Simulation summary

Within DD-r2SCANH with spin-orbit coupling, Hg$_2$Zn$_2$Se$_3$S (space group C2, monoclinic) is found to have a calculated band-gap energy of 1.16 eV.
Within r2SCANh, Na$_8$TiSb$_4$ (space group Fd-3m, cubic) is found to have a calculated minimum direct energy gap of 1.97 eV, a calculated band gap with SOC of 1.71 eV and a ρ$_{calc}$ of 3.08 g cm⁻³.
Within r2SCAN+U, Ni(BF4)F (space group P4/n) is found to have a volume per atom of 10.8 A^3/atom.
Tb$_8$CrTe$_{13}$Cl (space group Cmc2$_1$, orthorhombic) was studied in DFT (r2SCAN), where its ρ$_{calc}$ equals 7.55 g cm⁻³, its decomposition energy ΔE$_d$ (compound minus competing phases) equals 31 meV atom⁻¹ and its N(E$_F$) equals 0.03 per eV per atom.
Within rev-vdW-DF2, Nb3Te4Se2 (space group C2/m) is found to have a volume per atom of 24.9 A^3/atom.
Within DFT-PBEsol, Y$_3$NiSb$_3$ (space group P4/nmm, tetragonal) is found to have a formation energy per atom of -1.06 eV atom⁻¹.
AlTi$_{15}$O$_{32}$ (space group Fmmm, orthorhombic) was studied in r2SCAN+U, where its formation energy per atom equals -3.24 eV atom⁻¹.
Within r2SCAN+rVV10, 2H-TaSe2 (space group P63/mmc) is found to have a volume per atom of 22.3 A^3/atom. Experimentally, it has a volume of 21.58 Å³/atom (diffraction).
Sr2Pb2TeSe3 (space group I4/mmm) was studied in r2SCAN+rVV10, where its G-modulus equals 27 GPa and its Young's modulus E equals 67 GPa.
Within DFT (r2SCAN), Zr$_3$Fe$_5$Al (space group P6$_3$/mmc, hexagonal) is found to have a G-modulus of 77 GPa and a Young's modulus E of 193 GPa.
The (001) surface plane of Li$_2$MgPd$_2$ (space group I4/mmm, tetragonal) was studied in DFT (r2SCAN), where its vacuum work function equals 2.82 eV.
YPaO$_4$ (space group I4$_1$/amd, tetragonal) was studied in DFT (r2SCAN), where its volume per atom equals 12.9 A^3/atom.
Within r2SCAN+rVV10, the (010) surface plane of RuOsP$_4$ (space group P2/m, monoclinic) is found to have a surface formation energy of 2.22 J/m2.
Within DFT (r2SCAN), RhPt$_4$Ga$_2$ (space group Ibam, orthorhombic) is found to have a volume per atom of 15.0 A^3/atom.
Hf$_6$Nb$_2$C$_7$ (space group Fm-3m, cubic) was studied in DFT (r2SCAN), where its bulk modulus B equals 242 GPa.
Cr$_2$TiO$_5$ (space group P-1, triclinic) was studied in r2SCAN+U, where its volume per atom equals 10.2 A^3/atom.